DFT results

We ran DFT (PBEsol) on Hf2 O1 Sn2 in P-3m1 and found that its formation energy from the elements is -0.98 eV/atom.
When B2 Ba1 Si1 Te6 in P1 is calculated with DFT (PBEsol), the elastic Debye temperature θ<sub>D</sub> is 188.1 K.
When Cl6 Rb3 Y1 in R-3 is calculated with HSE03, the mean atomic volume is 36.3 Å³/atom.
When SnGeO2 in Pc is calculated with DFT-LDA, the mean atomic volume is 16.0 Å³/atom.
When Ag1 Cd1 K1 S1 Se1 in P-1 is calculated with r2SCAN meta-GGA, the electron band mass is 0.38 m₀.
We ran DFT (PBEsol) on Ge2 La1 Si1 Ti1 in I-4m2 and found that its formation energy from the elements is -0.59 eV/atom.
We ran PET-OMat-S (machine-learned potential) on Ru3 V2 in I4/mmm and found that its lowest zone-center optical phonon frequency (negative if imaginary) is 70.68 cm-1.
We ran DFT (PBEsol) on MgS in P42/mnm (+1% biaxial strain in the (110) plane) and found that its mean atomic volume is 23.7 Å³/atom. Experiment gives unstrained MgS (Fm-3m) a volume of 17.61 Å³/atom (diffraction).
When F3 K1 in R-3m is calculated with DD-r²SCANH, the calculated energy gap is 6.93 eV.
We ran r2SCAN meta-GGA on Ge1 Sn1 in Cm and found that its mean atomic volume is 28.7 Å³/atom.
We ran DFT (PBEsol) on WC-type zirconium monosulfide and found that its mean atomic volume is 17.3 Å³/atom. As measured, ZrS (P4/nmm) has a volume of 19.88 Å³/atom (diffraction).
We ran r2SCAN meta-GGA on As1 Cd1 Ga1 S1 in R3m and found that its a is 4.051 Å, its c lattice constant is 20.22 Å, its volumetric mass density is 5.012 g/cm³ and its average distance from each atom to its closest neighbor is 2.419 Å.
We ran r2SCAN meta-GGA on Cu1 Y1 Zn1 in Cmcm (cell parameters taken from YPdZn) and found that its average distance from each atom to its closest neighbor is 2.751 Å and its average of the 11 shortest interatomic distances from the Cu site is 2.913 Å.
When tetragonal SRO in I4/mcm (+1% (110) biaxial strain) is calculated with r2SCAN meta-GGA, the lattice strain perpendicular to the (110) planes is -0.621 %.
We ran vdW-DF-C09 on CaLaCuGa in F-43m and found that its DOS within ~0.2 eV of E<sub>F</sub> is 0.655 states/eV per atom, its avg. Fermi velocity v<sub>F</sub> is 4.594 10⁵ m/s, its polycrystalline shear modulus in the Voigt-Reuss-Hill approximation is 28.94 GPa, its modulus of elasticity (Hill average) is 74.31 GPa, its C11 is 82.58 GPa and its C12 is 44.65 GPa.
We ran DFT (PBEsol) on Ge1 Ti1 V1 in P4/nmm (+1.2% [001]/[110] shear strain) and found that its DOS within ~0.2 eV of E<sub>F</sub> is 0.540 states/eV per atom, its Drude plasma energy ħω_p averaged over directions is 3.790 eV, its direction-averaged ρλ is 13.55 10⁻¹⁶ Ω m², its strain-induced change in total energy is 0.605 meV atom⁻¹ and its τ<sub>shear</sub> is 1.098 GPa.
When Al1 In3 P4 in P-43m (-3% axial strain along [111] at fixed cross-section) is calculated with r2SCAN meta-GGA, the static ε<sub>r</sub> is 11.4.
When GaAl3N4 in C2/m (at 4 GPa) is calculated with HSE06+BSE, the index of refraction n at a wavelength of 589 nm accounting for electron-hole attraction is 2.377.
We ran HSE06+D3(BJ) on Th3Se3H3IBr2 in Cm and found that its calculated energy gap is 3.50 eV.
We ran r2SCAN meta-GGA on Ba3 Lu4 O9 in R32 and found that its electron band mass is 0.59 m₀.
When TaAsO5 in P4/nmm is calculated with HSE06 hybrid DFT, the calculated energy gap is 5.44 eV.
When H2 Mg2 O3 in P-3m1 (uniaxially strained by -1% along [11-20]) is calculated with PET-OMAD-S+D3(BJ) (machine-learned potential), the strain-induced change in total energy is 0.525 meV atom⁻¹ and the uniaxial stress (tension positive) is -2.049 GPa.
We ran PBE0-1/3 on Ag1 F4 La1 in P4/mmm and found that its reflectance at 589 nm is 4.064 %, its optical constant n at 589 nm is 1.505, its Im(ñ) at 589 nm is 0.000, its optical constant n at 193 nm is 1.597 and its Im(ñ) at 193 nm is 0.000.
When Cu1 Mn1 Sb1 in P4/nmm is calculated with DFT (PBEsol), the formation energy from the elements is 0.30 eV/atom.